Calculated properties

crystal, symmetry, case, functional, remark, result, measured
wurtzite CdS (10-10) surface, No. 186, 10.7 Å film, r²SCAN+rVV10, -, electron affinity χ 4.36 eV, CdS (P63mc): electron affinity 4.5 eV
Al₄LiNa₃O₈, No. 5, "neutral Al vacancy (site 1 of 3), 32-atom cell, from the pure elements", MACE-MPA-0 (machine-learned potential), -, E_form 12.18 eV, -
AsGa₂In₂N₃, No. 6, "neutral N vacancy (site 3 of 3), 32-atom cell", DFT-PBE, -, calculated energy gap between occupied and unoccupied states 0.000 eV, -
HfZrN2, P4/mmm, "neutral N vacancy (next to 4 Hf and 2 Zr), under +1% of biaxial strain in the (001) plane, 32-atom cell, from the pure elements", MACE-MPA-0 (machine-learned potential), -, E_form 3.11 eV, -
TiTaSi2, Immm, "(100) surface, 3.5 Å film", DFT-PBE, -, calculated energy gap 0.00 eV, -
HfS₄V, No. 164, "Ta-for-Hf substitution, 1 in 4", PET-OMat-S (machine-learned potential), doubtful: it includes the strain energy of another functional's geometry, substitutional energy 1.27 eV, -
C₄Hf₂NbTi (010) surface, No. 12, 4.8 Å film, DFT-PBEsol, -, ⟨dNN⟩ 2.167 Å; separation of the film's two opposite outermost atomic planes 3.167 Å; shortest interatomic distance 2.127 Å, -
zincblende AlN (110) surface, -, 12.4 Å film, DFT-HSE06, -, electron affinity χ 2.50 eV, "AlN (phase not stated): electron affinity 1.9 eV (clean surface, approximate)"
Ba5P4, Pnma, "(001) surface, 8.4 Å film", DFT-PBE, -, calculated smallest direct gap 0.860 eV, -
Fe₂NiPt (110) surface, No. 47, 4.3 Å film, WC, -, workfunction 4.84 eV, -
Al₂AsSb, No. 8, -, DFT-PBE, doubtful, static dielectric constant 13.0, -
PbSiSn₂, No. 25, "In-for-Sn substitution (next to 2 Pb and 2 Sn), 12.5% In", DFT-PBE, -, electronic density of states near the Fermi level (within about 0.4 eV) 0.249 states/eV per atom, -
Th₃Y, No. 221, -, DFT-r2SCAN, -, electronic density of states near the Fermi level (within about 0.2 eV) 1.375 states/eV per atom, -
As₂GaIn (11-20) surface, No. 156, 8.3 Å film, DFT-PBEsol, -, ionization energy 5.14 eV, -
ClINiO₈, No. 146, "ultrathin sheet, 2 layers", r²SCAN+rVV10, doubtful, ionization energy 8.62 eV, -
InN₆Sc₅ (100) surface, No. 12, 14.3 Å film, DFT-PBE, -, ionization energy 3.04 eV, -
Pb₃S₂Se (110) surface, No. 139, 9.0 Å film, DFT (LDA), doubtful: it includes the strain energy of another functional's geometry, surface formation energy 0.39 J m⁻², -
Ga3Al2As4P, Cm, -, DFT (LDA), -, E_form -0.39 eV per atom, -
Sn4SSe2Te, Pm, "sheet, 2 layers", rev-vdW-DF2, doubtful, ionization energy 4.63 eV, -
ScIn3N4, Pm-3m, "C substituting for N (next to 4 In and 2 Sc), 12.5% C", BLYP, -, calculated energy gap between occupied and unoccupied states 0.000 eV, -
C, -, "B substitutional in a sheet, 12.5% B", DFT-HSE06, "doubtful: the moment doesn't fit the electron count, so bands are partly filled on this k-mesh", calculated largest Eg near the Fermi energy 0.281 eV; calculated energy gap between occupied and unoccupied states 0.000 eV; cell spin magnetic moment 0.556 Bohr magnetons; largest on-site spin moment 0.143 Bohr magnetons, -
CNZr₃, No. 161, "S-for-C substitution, 12.5% S", DFT-PBEsol, -, electronic density of states near the Fermi level (within about 0.4 eV) 0.574 states/eV per atom, -
GeNi₂Si, -, "(010)-cut slab, about 12 Å thick (on the ordered crystal's own axes), with Ti for the outermost Ge", DFT-r2SCAN, doubtful, workfunction 4.13 eV, -
wurtzite InP (10-10) surface, No. 186, 7.3 Å film, DFT-PBE, -, ionization energy 5.21 eV, InP (F-43m): ionisation energy 5.85 eV
Ge₂W (110) surface, No. 139, 4.7 Å film, RPBE, -, calculated energy gap 0.00 eV, -
4H-SZn (10-10) surface, No. 186, 16.7 Å film, PBEsol+D3, doubtful: it includes the strain energy of another functional's geometry, surface formation energy 0.92 J m⁻², -
CrI₂, No. 36, -, PBE+D3(BJ), -, mean atomic volume 31.4 Å³ per atom, volume 33.43 Å³/atom (diffraction)
InPb₄Te₅ (110) surface, No. 139, 6.4 Å film, DFT-PBEsol, -, workfunction 4.33 eV, -
GaLaO₄Sr (100) surface, No. 107, 5.8 Å film, LAK, -, electron affinity χ 1.73 eV, -
GePt₆Si₂, No. 174, -, DFT-PBE, -, crystal density 15.82 g cm⁻³; ⟨dNN⟩ 2.482 Å; a 6.602 Å; c 3.614 Å; average distance d_avg from Ge to the 9 nearest atoms 2.691 Å; average distance d_avg from Si to the 9 nearest atoms 2.560 Å, -
L10 PdNi, P4/mmm, "(110) surface, 5.6 Å film", MACE-MPA-0 (machine-learned potential), -, surface formation energy 1.80 J m⁻², -
CuCrS2, R3m, "(11-20) surface, 3.5 Å film", DFT-PBEsol, -, largest on-site spin moment 2.832 Bohr magnetons, -